Simulation summary

formula	symmetry	system	theory	remark	calculated E_gap [eV]	experiment
monoclinic TiPt₂SSe₅	Cm	-	r2SCAN+D3(BJ)	-	0.43	-
triclinic BaCaZnSe₃	P1	P1 chemical order, 61% hetero-pairs	HSE06	-	2.87	-
V6O	P-31m	on the lattice of Ti6O	HSE06	-	0.00	-
orthorhombic CoIn₂	Fddd	external pressure of 7.5 GPa	HSE06	-	0.00	-
rhombohedral thallium(I) hexafluoroantimonate	R3̄	-	HSE06	-	5.98	-
CaHf2Pt3	P4/mmm	-	N12	-	0.00	-
orthorhombic MgHg₂Zn₃Te₆	Pmm2	external pressure of 3 GPa	GLLB-SC	-	1.29	-
monoclinic CsRbK₂Pt₂Te₄	C2	-	DD-r2SCANH+SOC	-	1.93	-
GaBPAs	R3m	+2.4% biaxial strain in the (0001) plane	HSE06	-	1.59	-
rhombohedral TlGaF₆	R3̄	-	GW (G0W0 from r2SCAN)	-	6.04	-
chalcopyrite copper indium ditelluride	-	-2.25% [001] uniaxial strain, lateral dimensions fixed	PBEsol	doubtful: the gap is so narrow that the bands may be crossed or inverted	0.11	unstrained CuInTe2 (I-42d): band gap 0.95 eV
NaBiAg2Cl6	R3	at 6 GPa	LDA	-	2.74	-